DFT results

Cr2SiO4 (space group Fddd); GGA-PBE; V/N 11 Å³ per atom; vs experiment: volume = 10.89 Å³/atom (diffraction)
cementite (triiron carbide); rev-vdW-DF2; V/N 9 Å³ per atom; vs experiment: volume = 9.66 Å³/atom (20 K, diffraction)
LiOH (anhydrous lithium hydroxide) (space group P4/nmm, #129); AM05; V/N 10 Å³ per atom; vs experiment: volume = 9.08 Å³/atom (diffraction)
CuAl2O4 (space group Fd-3m); LDA; V/N 9 Å³ per atom; vs experiment: volume = 9.40 Å³/atom (diffraction)
L12 FeNi3 (space group Pm-3m, #221); rev-vdW-DF2; V/N 11 Å³ per atom; vs experiment: volume = 11.14 Å³/atom (diffraction)
TmPt2 (space group Fd-3m, #227); BLYP; V/N 20 Å³ per atom; vs experiment: volume = 17.97 Å³/atom (diffraction)
1T-vanadium(IV) selenide; r²SCAN+D3; V/N 20 Å³ per atom
alpha-Sn (space group Fd-3m); LAK; V/N 38 Å³ per atom; vs experiment: volume = 34.19 Å³/atom (diffraction)